DFT results

| compound | space group | system | method | bulk modulus B [GPa] | experimental value |
|---|---|---|---|---|---|
| iridium diboride (IrB2) | No. 12 | - | DFT-r2SCAN | 291 | - |
| half-Heusler MgNiBi | - | - | DFT-r2SCAN | 78 | - |
| Ti2VP3O14 | No. 148 | - | r²SCAN+U | 96 | - |
| alpha-niobium oxide phosphate | - | - | DFT-r2SCAN | 60 | - |
| Sb7Te | No. 156 | - | r²SCAN+rVV10 | 22 | - |
| Ga2BiSb | I-42d | - | r²SCAN+rVV10 | 50 | - |
| Li6Nb2O7 | No. 2 | - | DFT-r2SCAN | 103 | - |
| LiZn8InSe7S3 | P2/m | - | r²SCAN+rVV10 | 52 | - |
| ZrAl12 | No. 148 | - | DFT-r2SCAN | 94 | - |
| LaPO4 | P21/c | - | DFT-r2SCAN | 116 | bulk modulus = 99 GPa (monazite) |
| pyrite iridium ditelluride | - | - | r²SCAN+rVV10 | 126 | bulk modulus = 126 GPa (powder) |
| Na2NbI6 | No. 148 | - | r²SCAN+rVV10 | 13 | - |
| Be2SnSiAs4 | No. 82 | - | DFT-r2SCAN | 75 | - |
| Ti4VN5 | No. 71 | - | DFT-r2SCAN | 287 | - |
| Ir2Cu3 | No. 166 | - | DFT-r2SCAN | 230 | - |
| MgSnP2 | Pna21 | - | DFT-r2SCAN | 62 | - |
| marcasite-type RuP2 | Pnnm | - | DFT-r2SCAN | 200 | - |
| WMoO6 | No. 14 | - | r²SCAN+U+rVV10 | 70 | - |
| Mn3Rh4Pd2Ga2Ge | No. 11 | - | DFT-r2SCAN | 176 | - |
| Mg3Ga4Al2Te12 | P1 | - | DFT-r2SCAN | 24 | - |
| Er6MnAl5O18 | P-1 | - | DFT-r2SCAN | 214 | - |
| Zr5N6 | C2/m | - | DFT-r2SCAN | 219 | - |
| L12 MnNi3 | - | - | DFT-r2SCAN | 190 | - |
| TiNiB3 | Cmcm | - | DFT-r2SCAN | 260 | - |
| Sc2Co3Si5 | No. 15 | - | DFT-r2SCAN | 161 | - |
| BaSrMg2Ta2N6 | No. 59 | - | DFT-PBEsol | 134 | - |
| Cu7Se4 | No. 2 | - | DFT-r2SCAN | 31 | - |
| Cd6Te5S | No. 113 | - | r²SCAN+rVV10 | 45 | - |
| vanadium monoboride (VB) | No. 62 | NSP calculation | DFT-r2SCAN | 287 | - |
| AlN | P42/mnm | - | DFT (LDA) | 198 | AlN (wurtzite, P63mc): bulk modulus = 208 GPa |
| Na2MgSnSi4O12 | No. 13 | - | DFT-r2SCAN | 108 | - |
| Li12SiH16 | No. 217 | - | DFT-r2SCAN | 23 | - |